DFT results

MACE-MPA-0+D3(BJ) (machine-learned potential) run on CdSb (cadmium monoantimonide) (Pbca), (001)-oriented surface, 12.8 Å thick layer finished: surface formation energy = 0.51 J m⁻²
r2SCAN run on InBP2 (P3m1), neutral B-on-P antisite (3-fold site), 36-atom cell finished: average nearest-neighbor outward relaxation at the defect site = -0.249 Å, maximum atomic displacement in the host lattice = 0.341 Å
PBE run on In3GaAs2Sb2 (Fmm2) finished: mean atomic volume = 31.3 Å^3/atom
PBE+U run on BiMn2SbO6 (R3), neutral Cu interstitial, 30-atom cell finished: net μ_spin per cell = 25 Bohr magnetons, highest spin moment of any atom = 4.197 Bohr magnetons
PBEsol run on NiSi2 (nickel disilicide) (Fm-3m), neutral missing Ni atom, supercell of 24 atoms, under silicon-rich conditions finished: E_form = 1.08 eV
PBEsol run on chalcopyrite magnesium silicon arsenide finished: calculated band-gap energy = 1.06 eV [experiment: band gap 1.83 eV]
HSE06@PBE run on Sr2PdO3 (Immm), (001)-oriented surface, 12.7 Å thick layer finished: E_vac − E_CBM = 2.07 eV
PBEsol run on ordered ScIn0.5Ga0.5O3 (P-3m1), (10-10)-oriented surface, 11.7 Å thick layer finished: E_vac − E_VBM = 5.41 eV
HSE06 run on Ba2ZrSnP2Cl2, sheet finished: calculated band-gap energy = 0.94 eV
PBEsol run on ordered Sr0.5Ca0.5Mg2 (P6_3mc), (10-10)-oriented surface, 5.5 Å thick layer finished: density of states within about 0.2 eV of the Fermi energy = 0.823 states/eV per atom
BLYP run on silver subfluoride (Ag2F) (P-3m1) finished: density of states within about 0.4 eV of the Fermi energy = 0.120 states/eV per atom
vdW-DF-cx run on W (wolfram) finished: density of states within about 0.4 eV of the Fermi energy = 0.473 states/eV per atom
PET-OMat-S (machine-learned potential) run on Sr2SbVO6 (Amm2) finished: compression modulus = 70 GPa
LDA run on LiPbN (P4_2/mmc) finished: calculated band-gap energy = 0.00 eV
GFN1-xTB (tight binding) run on ordered Ge0.7Si0.3 (Imm2) finished: mean atomic volume = 23.6 Å^3/atom
PBE run on TiHfCN (R3m) finished: a = 3.156 Å, unit cell dimension c = 15.40 Å
PBE+D3(BJ) run on ordered SnS1.5Se0.5 (P1) finished: a = 3.708 Å, cell parameter along the b axis = 6.415 Å, unit cell dimension c = 12.32 Å
r²SCAN+rVV10 run on ZrTi2N3 (P-3m1), (10-10)-oriented surface, 5.3 Å thick layer (remark: doubtful: the average over energy may be far from the value at the Fermi level itself, and can even change the other way) finished: density of states within about 0.2 eV of the Fermi energy = 0.397 states/eV per atom
PBE run on Au (gold), (111)-oriented surface, 21.6 Å thick layer finished: surface formation energy = 0.72 J m⁻² [experiment: Au (Fm-3m): mean surface energy 1.4 J/m² (solid-vapor)]
PBEsol run on B2 nickel monoaluminide, (110)-oriented surface, 6.1 Å thick layer finished: density of states within about 0.2 eV of the Fermi energy = 0.554 states/eV per atom
MACE-MPA-0 (machine-learned potential) run on TiSn3O8 (C222) finished: compression modulus = 141 GPa
PBEsol run on ordered Ta0.5Nb0.5C (R-3m), (10-10)-oriented surface, 4.5 Å thick layer finished: surface formation energy = 3.84 J m⁻²
LDA run on ordered In0.5Al0.5P0.25As0.75 (R3m), neutral missing As atom (next to 1 Al and 3 In), calculated in a cell of 32 atoms finished: calculated electronic gap between occupied and empty levels = 0.000 eV
PBE run on LuAlO3 (lutetium orthoaluminate) (R3c), (11-20)-oriented surface, 5.2 Å thick layer finished: E_vac − E_CBM = 2.70 eV